First-principles data

When tetragonal Al3Hf8Pb (P422) is calculated with PET-OMat-S (machine-learned potential), the formation energy per atom is -0.2 eV/atom. We ran r2SCAN-L on tetragonal AlGaNa2S4 (I-42m) and found that its formation energy per atom is -1.2 eV/atom. We ran r2SCAN meta-GGA on hexagonal Al6RuZn2 (P-62m) and found that its formation energy per atom is -0.2 eV/atom. When tetragonal CuTaTi2 (P4/mmm) is calculated with DFT (PBEsol), the formation energy per atom is 0.0 eV/atom. When orthorhombic Ni2Ta (Cmmm) is calculated with DFT (PBEsol), the formation energy per atom is -0.2 eV/atom. When Zr6AgAuZn4 (I4/mmm) is calculated with DFT (PBEsol), the formation energy per atom is -0.3 eV/atom. When tetragonal MnNi5P (P4/mmm) is calculated with PET-OMat-S (machine-learned potential), the formation energy per atom is -0.3 eV/atom. We ran HSE06 hybrid DFT on rhombohedral Ba2RuS6Sr (R-3) (remark: not the ground state; doubtful) and found that its formation energy per atom is -1.2 eV/atom. When Rb2NaAgTiSe4 (C222) is calculated with MACE-MPA-0+D3(BJ) (machine-learned potential), the formation energy per atom is -1.1 eV/atom. When orthorhombic niobium disilicide (Cmcm) is calculated with r2SCAN+D3(BJ), the formation energy per atom is -0.4 eV/atom. Experimentally, NbSi2 (P6222) has a formation enthalpy of -32.1 kcal/mol (298 K). We ran DFT (PBEsol) on tetragonal zinc gallium selenide (P-42m) and found that its formation energy per atom is -0.6 eV/atom. We ran optPBE-vdW on monoclinic LiNaS2Zn (C2/c) and found that its formation energy per atom is -1.1 eV/atom. We ran TM on orthorhombic AuGaTa2 (Cmm2) and found that its formation energy per atom is -0.1 eV/atom. We ran HSE06 hybrid DFT on MgGe4O9 (C2) and found that its formation energy per atom is -1.8 eV/atom. We ran r2SCAN meta-GGA on GdOCl (P4/nmm) and found that its formation energy per atom is -2.7 eV/atom. Experiment gives GdOCl (P4/nmm) a formation enthalpy of -994.6 kJ/mol (powder, 298 K, oxide melt drop solution calorimetry). We ran rVV10 on trigonal Se4Sn3Te2 (P3m1) and found that its formation energy per atom is -0.2 eV/atom. When orthorhombic AuCsHgTe2 (Cmme) is calculated with HSE06 hybrid DFT, the formation energy per atom is -0.6 eV/atom. We ran HSE06 hybrid DFT on tetragonal In7Pd5 (I4mm) and found that its formation energy per atom is -0.6 eV/atom. We ran SevenNet-l3i5+D3(BJ) (machine-learned potential) on trigonal Br6KPbTl (P312) and found that its formation energy per atom is -1.1 eV/atom. We ran DFT (PBEsol) on tetragonal MgPt2Si (I4/mmm) and found that its formation energy per atom is -0.6 eV/atom. We ran DFT (PBEsol) on In4AlP4As (Imm2) and found that its formation energy per atom is -0.3 eV/atom. When tetragonal RuTaTiW (P4mm) is calculated with r2SCAN meta-GGA, the formation energy per atom is -0.4 eV/atom. We ran TM on tetragonal Ag2CdSc (P4mm) and found that its formation energy per atom is -0.1 eV/atom. We ran HSE06 hybrid DFT on WC-type zirconium monosulfide (P-6m2) and found that its formation energy per atom is -1.9 eV/atom.